According to DFT (PBE), CrP (P63/mmc) has an average volume per atom of 12.3 Å3/atom. Experimentally, CrP (Pnma) has a volume of 12.47 Å³/atom (diffraction). According to GFN1-xTB (tight binding), Co3IrSi4 (R3) (remark: without LO-TO splitting) has a highest-frequency Γ mode without LO–TO splitting of 386 cm⁻¹. At the MACE-MPA-0 (machine-learned potential) level, TiSi2 (Fm-3m) shows a lowest zone-center optical phonon frequency (negative if imaginary) of 217.7 cm⁻¹. According to HSE06@PBE, pyrite-type RuS2 (Pa-3) (uniaxially strained by -4.5% along [111]) has a calculated minimum vertical band gap of 2.006 eV. When unstrained RuS2 (Pa-3) is measured, the smallest direct gap is 1.85 eV. At the SevenNet-0 (machine-learned potential) level, Li2SrTa2O7 (I4/mmm) shows an average volume per atom of 12.2 Å3/atom. In experiments on Li2SrTa2O7 (I4/mmm), the volume is 11.83 Å³/atom (diffraction). At the WC level, Cd2HgSeTe2 (I-4m2) shows an average volume per atom of 32.1 Å3/atom. At the PET-OMat-S (machine-learned potential) level, WO2Se (P4/mmm) shows a lowest zone-center optical phonon frequency (negative if imaginary) of -188.5 cm⁻¹. According to HSE03, VAsBr (Cmmm) (4 GPa) has a calculated VBM–CBM gap of 0.00 eV. At the PBEsol+SOC level, β-CsCl (biaxially strained by -2% in the (001) plane) shows an E_strained − E_unstrained of 4.826 meV/atom and an avg. in-plane stress (+ = tension) of -0.902 GPa. At the r²SCAN+rVV10 level, InAl2N3 (Cmc21) (uniaxially strained by +0.75% along [001]) shows a calculated VBM–CBM gap of 1.91 eV. At the vdW-DF2 level, CdZn2SeTe2 (Cm) (biaxially strained by +1.2% in the (010) plane) shows a CBM effective mass of 0.05 m_e. At the DFT (PBE) level, Ruddlesden–Popper Li2SrNb2O7 (I4/mmm) shows a calculated VBM–CBM gap of 1.59 eV.